Compound	Symmetry	Method	Result	measured
orthorhombic-I hafnium oxide	-	HSE06@PBE	calculated direct band gap 5.851 eV	HfO2 (monoclinic, P21/c): smallest direct gap 5.61 eV (powder, 300 K, diffuse reflectance)
LiCuS	F-43m	PBEsol+U	elastic stiffness c44 50.34 GPa	-